{"compound": "In2WN4", "space_group": "I-42d", "method": "r2SCAN+rVV10", "volume [Å³/atom]": 15}
{"compound": "As2SeS2", "space_group": "P21", "method": "r2SCAN+rVV10", "volume [Å³/atom]": 25}
{"compound": "IrTe3", "space_group": "Im-3", "method": "r2SCAN+rVV10", "volume [Å³/atom]": 28}
{"compound": "ordered W0.25Mo0.75S2", "space_group": "P63/mmc", "method": "HSE06+D3", "volume [Å³/atom]": 17}
{"compound": "Ag8Os13Te26", "space_group": "C2/m", "method": "r2SCAN+rVV10", "volume [Å³/atom]": 22}
{"compound": "ordered GeSe0.75S0.25", "space_group": "P-1", "method": "r2SCAN+D4", "volume [Å³/atom]": 23}
{"compound": "MnAlF5", "space_group": "Cmcm", "method": "r2SCAN+U", "volume [Å³/atom]": 12, "experiment": "volume = 12.03 Å³/atom (diffraction)"}
{"compound": "CuNb2AsS2", "space_group": "R3m", "method": "r2SCAN", "volume [Å³/atom]": 17}